Task: estimate the HSE06 hybrid DFT result for the magnesium lead oxide MgPb3O4 (space group P-43m).
Answer: conduction-band effective mass 0.72 m_e

Q: What does r2SCAN+SOC give for galena (lead sulfide) (+1% [110] uniaxial strain)?
A: The strain energy per atom is 0.517 meV per atom and the uniaxial stress σ (positive in tension) is 0.649 GPa.

Task: estimate the PET-OMat-S (machine-learned potential) result for wurtzite InSb (space group P63mc) (-0.75% uniaxial strain along [0001]).
Answer: strain energy per atom 0.477 meV per atom and uniaxial stress σ (positive in tension) -0.561 GPa

Task: estimate the HISS result for ordered W0.75Mo1.25Ta (space group Imm2).
Answer: computed Eg 0.00 eV

Q: What does HSE06 hybrid DFT give for zinc-blende lutetium nitride?
A: The computed Eg is 3.18 eV.
In experiments on LuN (rock-salt, Fm-3m), the band gap is 1.55 eV.

Q: What does DFT (PBEsol) give for the aluminum germanide Al3Ge (space group Pm-3m)?
A: The cell volume per atom is 16.7 A^3/atom.

Task: estimate the DFT (PBEsol) result for L21 CeAu2In.
Answer: cell volume per atom 21.4 A^3/atom
Experiment gives it a volume of 22.28 Å³/atom (diffraction).

Q: What does r2SCAN meta-GGA give for Cs2SnBrCl3I2 (space group Fmm2)?
A: The average distance between each Cl atom and its closest neighbour is 2.478 angstrom.

Task: estimate the SevenNet-l3i5 (machine-learned potential) result for LuAl (space group Pm-3m) (+1.6% uniaxial strain along [001], other dimensions held).
Answer: lowest zone-center optical phonon frequency (negative if imaginary) 230.0 cm⁻¹

Task: estimate the MACE-MPA-0 (machine-learned potential) result for Ti3Ni3In2Ga intermetallic (space group Amm2).
Answer: compression modulus 126 GPa

Q: What does HSEsol+SOC give for SrPbCu2O2Te2 (space group P3m1)?
A: The computed Eg is 0.00 eV.

Q: What does MACE-MPA-0 (machine-learned potential) give for AgSbS3 (space group Cmcm)?
A: The cell volume per atom is 22.6 A^3/atom.